Compound  Symmetry  Case  measured  Theory  Remark  Result
α-KrF2  I4/mmm  at 0.5 GPa  -  GLLB-SC  -  calculated smallest direct gap 5.897 eV
LaFe<sub>3</sub>O<sub>4</sub>  Pm-3n, no. 223  -  -  PBEsol+SOC  -  calculated band gap 0.00 eV
ZrSnS<sub>4</sub>  P-4m2, no. 115  uniaxial strain ∥ [001]: -2%  -  PBEsol  -  energy relative to the unstrained cell 1.382 meV/atom; uniaxial stress, positive in tension -0.918 GPa
Pt<sub>2</sub>NiAl<sub>3</sub>  P-4m2, no. 115  at 12 GPa  -  PBEsol  -  volume 15.3 Å³ per atom
SnHg<sub>4</sub>S<sub>5</sub>  P3m1, no. 156  -  -  r2SCAN  -  density of states within about 0.4 eV of the Fermi level 0.124 states/eV per atom
Sc<sub>2</sub>HfZr<sub>3</sub>Zn<sub>6</sub>  I4mm, no. 107  -  -  HISS  -  density of states within about 0.4 eV of the Fermi level 0.463 states/eV per atom
tetragonal BaTiO<sub>3</sub>  P4mm, no. 99  under +3.6% shear between [100] and [001]  unstrained BaTiO3 (P4mm): band gap = 3.4 eV (bulk)  MN15  -  calculated band gap 5.27 eV
WMoSeTe3  P3m1  -  -  r2SCAN+rVV10  -  calculated band gap 0.41 eV
Mn<sub>4</sub>FeAl<sub>5</sub>  P4/mmm, no. 123  -  -  PET-OMat-S (machine-learned potential)  doubtful: it relaxed to a cell whose proportions differ from the given one's by over 8%  bulk modulus 142 GPa
Hf<sub>5</sub>ZrC<sub>2</sub>P<sub>2</sub>  Amm2, no. 38  -1.5% (100) biaxial strain  -  PBEsol  -  density of states within about 0.2 eV of the Fermi level 0.312 states/eV per atom; energy relative to the unstrained cell 7.991 meV/atom; mean in-plane stress, positive in tension -5.551 GPa
Y3Lu3Ta2O14  C2  +1.2% shear strain between [010] and [001]  -  r2SCAN  -  mean distance to the nearest neighbour 2.084 Å; shortest distance from O to its first shell of neighbours 1.923 Å; longest distance from O to its first shell of neighbours 2.384 Å
C<sub>5</sub>H<sub>13</sub>Cl<sub>3</sub>N<sub>2</sub>Zn  P2<sub>1</sub>, no. 4  -  volume = 11.21 Å³/atom (293 K, diffraction)  r2SCAN+D3(BJ)  -  volume 10.7 Å³ per atom